Computed values

Compound, Symmetry, Case, Functional, Result, measured
ScOs2Si2, "I4/mmm, no. 139", -, r²SCAN, mean atomic volume 16 A^3/atom, -
Cu2MgSiSeS3, "Pmn2_1, no. 31", -, r2SCAN+rVV10, formation energy -0.8 eV per atom, -
orthorhombic Cu2GeSe3, Imm2, -, r²SCAN, shear modulus G 29 GPa; elastic modulus 76 GPa, -
Zr3NbC4, "Pm-3m, no. 221", -, r²SCAN, formation energy -0.9 eV per atom, -
CaFeO(AsO4), "P-1, no. 2", -, r2SCAN+U, max. atomic moment 3.83 Bohr magnetons; magnetization 0.00 T; FM stabilisation energy against the most favourable competing order -140 meV per magnetic atom, -
CuAl3As2Se2, "P-4m2, no. 115", (001) facet, r²SCAN, surface energy σ 0.3 J/m2, -
YMnB4, "Pbam, no. 55", -, r²SCAN, magnetic moment per atom 0.0 Bohr magnetons per atom, -
BaCaTe4, "P4/nbm, no. 125", -, r2SCAN+rVV10, theoretical density 5.50 g/cm³; ΔE vs. competing phases 34 meV/atom; cohesive energy Ec 3.74 eV per atom, -
Tl2Sn2S5, C2/c, (110) surface, r2SCAN+rVV10, surface energy σ 0.3 J/m2, -
Ag2MnSiSe4, "Pc, no. 7", -, r²SCAN, mean atomic volume 25 A^3/atom, -
YBO3, "Cmcm, no. 63", -, the RPA on the volume (on r2SCAN's orbitals), volume in the random-phase approximation 10.86 A^3/atom, volume = 10.89 Å³/atom (diffraction)
Ba2GaSbS5, "Pnma, no. 62", -, r2SCAN+rVV10, formation energy -1.5 eV per atom, -
Mg3Ga2Se6, "R3, no. 146", -, r2SCANh, calculated VBM–CBM gap 2.4 eV, -
Ag2BeSiTe4, I-4, (110) surface, r²SCAN, surface energy σ 0.4 J/m2, -
MgB4, "Pnma, no. 62", -, "diffusion Monte Carlo on cohesion (with LDA's fixed nodes, against r2SCAN)", diffusion Monte Carlo correction to the cohesive energy -0.21 eV per atom, -
K2LiMnH6, "P-3m1, no. 164", -, r²SCAN, shear modulus G 11 GPa; elastic modulus 28 GPa, -
monoclinic Li3BN2, -, -, HSE, calculated smallest direct gap 4.80 eV, -
MnP-type ZrTe, -, -, r2SCAN+rVV10, shear modulus G 51.2 GPa; elastic modulus 130 GPa, -
SrAg9Al2, I41/amd, (312) surface, r²SCAN, surface energy σ 0.9 J/m2, -
MnNb2O6, Pbcn, (310) surface, r²SCAN, surface energy σ 1.0 J/m2, -
Ba4Ir2O9, "P-3m1, no. 164", -, r²SCAN, bulk elastic modulus 93 GPa, -
Nb2Fe3Co, "P6_3/mmc, no. 194", -, "r2SCAN with spin-orbit coupling, self-consistent", magnetic anisotropy energy density K calculated self-consistently with r²SCAN 1.58 MJ/m³; magnetocrystalline anisotropy energy (MAE) per magnetic atom from self-consistent r²SCAN calculations 0.201 meV, -
Sc2O2S, "P6_3/mmc, no. 194", -, r²SCAN, theoretical density 3.78 g/cm³; ΔE vs. competing phases -34 meV/atom; cohesive energy Ec 6.68 eV per atom, -
Hf3TiN4, "Cmmm, no. 65", -, r²SCAN, shear modulus G 171 GPa; elastic modulus 426 GPa, -